Computed values

DFT-r2SCAN predicts that Zr2FeCoIr2Al2 (P-4m2, tetragonal) has a B_0 of 197 GPa.

r²SCAN+rVV10 gives BaAuBi (P-6m2, hexagonal) an average volume per atom of 33 Å³ per atom. Experiment gives BaAuBi (P63/mmc) a volume of 31.84 Å³/atom (diffraction).